Computed values

Experiment gives MoCaO3 (Pnma) a formation enthalpy of -296 kcal/mol (298 K). WC gives tetragonal MoCaO3 in No. 140 (remark: doubtful: it includes the strain energy of another functional's geometry) a formation energy of -2.45 eV atom⁻¹.

In experiments on Ni2In3 (P-3m1), the formation enthalpy is -104 kJ/mol (at 298 K). SCAN predicts that Ni2In3 in P-3m1 (remark: doubtful: it includes the strain energy of another functional's geometry) has a formation energy of -0.22 eV atom⁻¹.

LAK gives monoclinic RuSnSr2O6 in No. 12 (remark: doubtful: it includes the strain energy of another functional's geometry) a formation energy of -2.31 eV atom⁻¹.

r²SCAN gives monoclinic InCd2AgSe4 in No. 8 a formation energy of -0.62 eV atom⁻¹.